Simulation summary

crystal, space group, case, expt., theory, volume [Å³ per atom]
orthorhombic ordered Hg0.2Cd0.8S0.2Se0.8, No. 44, -, -, DFT (r2SCAN), 28
Cs2TeCl4I2, I4/mmm, at 1.5 GPa, -, r²SCAN+rVV10, 33
SnPbTi2O6, P4mm, -, -, r²SCAN+rVV10, 13
CuNb2S6, P-1, -, -, optPBE-vdW, 22
B2 CoFe, Pm-3m, +2.4% biaxial strain in the (110) plane, unstrained CoFe (Pm-3m): volume 11.66 Å³/atom (diffraction), HISS, 12
monoclinic Y2Cu3Al, No. 8, -, -, MACE-MPA-0 (machine-learned potential), 19
hexagonal Sn5Si, No. 189, -, -, DFT (PBEsol), 24
MoP2, C2/m, -1.5% biaxial strain in the (001) plane, -, PET-OMat-S (machine-learned potential), 14
tetragonal HfThCl8, No. 119, -, -, DFT (PBEsol), 24
trigonal ordered Na0.5Li0.5NbO2, No. 164, (1+1) SL, -, PET-MAD-S 1.6 (machine-learned potential), 10
tetragonal SrMgHgN2, No. 107, -, -, MACE-MPA-0 (machine-learned potential), 18
monoclinic ordered AgBTe0.5SSe0.5, No. 5, +1.2% (001) biaxial strain, -, DFT (r2SCAN), 19
orthorhombic Ti3Ir2NiZnAl2, No. 38, -, -, MS-B86bl, 15
Cd2Zn2SeTe3, P3m1, -, -, DFT (r2SCAN), 30
tetragonal RhRu2Al3, No. 123, -, -, DFT (r2SCAN), 13
MgGeO3, C2/m, -, "MgGeO3 (C2/c): volume 10.88 Å³/atom (293 K, diffraction)", PET-MAD-S 1.6 (machine-learned potential), 11
tetragonal Fe4HfSi3, No. 123, -, -, r²SCAN-L, 11
rhombohedral Ta2CoAl3, No. 166, under uniaxial strain of +0.5% in the [11-20] direction, -, SevenNet-l3i5 (machine-learned potential), 15
trigonal Ge3Ga3Sb3SeS2, No. 157, under uniaxial strain of -1% in the [11-20] direction, -, rVV10, 27
rhombohedral Zr3N2, No. 166, -, -, DFT (PBEsol), 14
orthorhombic BeZn3Se2Te2, No. 25, under 3 GPa pressure, -, DFT (r2SCAN), 23
tetragonal WFe3Si2, No. 123, under uniaxial strain of -0.75% in the [100] direction, -, hybrid DFT (HSE06), 11
hexagonal Ca2PdAuP2, No. 187, -, -, MACE-MPA-0 (machine-learned potential), 20
orthorhombic SnPbSeTe, No. 31, -, -, rVV10, 32